DFT results

We ran PET-MAD-S 1.6+D3(BJ) (machine-learned potential) on 3R-MoS2 [R3m] (remark: without LO-TO splitting) and found that its highest optical phonon frequency at Γ is 437 cm^-1. As measured, MoS2 (P63/mmc) has a highest zone-centre phonon of 470 cm⁻¹ (300 K, infrared reflectivity).